First-principles data

We ran PBEsol on lithium persulfide (P6₃/mmc) (biaxially strained by +4.5% in the (0001) plane) and found that its volume per atom is 17.2 A^3/atom. We ran r2SCAN on Cu₂InGaTe₄ (Fmm2) and found that its volume per atom is 28.8 A^3/atom. When Ba₃SnHf₂O₉ (P4/mmm) (1.5 GPa) is calculated with r2SCAN, the volume per atom is 14.2 A^3/atom. We ran PBEsol on HfPd (P4/nmm) (biaxially strained by +1.5% in the (110) plane) and found that its volume per atom is 18.0 A^3/atom. We ran LDA on CrRuTe (Cmcm) (4 GPa) and found that its volume per atom is 17.8 A^3/atom. We ran HSE06 on MoPt₃ (R-3m) and found that its volume per atom is 15.1 A^3/atom. When Ga₃Al₅Sb₇As (R3m) is calculated with r2SCAN, the volume per atom is 28.5 A^3/atom. When Zr₆NiIn₂ (P-62m) is calculated with SevenNet-l3i5 (machine-learned potential), the volume per atom is 21.8 A^3/atom. We ran PBEsol on rocksalt indium(III) nitride and found that its volume per atom is 12.5 A^3/atom. In the lab, InN (P63mc) shows a volume of 15.39 Å³/atom (diffraction). When NaZnSeH (R-3m) is calculated with PBEsol, the volume per atom is 17.9 A^3/atom. When TaGe (Cmmm) is calculated with MS2, the volume per atom is 18.7 A^3/atom. We ran r2SCAN on BaFeCoP₂O₈ (R3) and found that its volume per atom is 12.1 A^3/atom. We ran r2SCAN on Nb₂ZnAl₃ (R-3m) and found that its volume per atom is 15.4 A^3/atom. When stannite Cu₂HgGeS₄ (biaxially strained by -2% in the (100) plane) is calculated with r2SCAN+D3(BJ)-ATM+SOC, the volume per atom is 19.3 A^3/atom. When unstrained Cu2HgGeS4 (I-42m) is measured, the volume is 19.84 Å³/atom (diffraction). When Bi2Te3 (P-3m1) (+2% biaxial strain in the (0001) plane) is calculated with r2SCAN+D3(BJ), the volume per atom is 36.4 A^3/atom. When unstrained Bi2Te3 (R-3m) is measured, the volume is 33.87 Å³/atom (diffraction). We ran PBEsol on Mg₂GeSiO₆ (Cc) (uniaxial strain ε = -2.4% along [001]) and found that its volume per atom is 10.4 A^3/atom.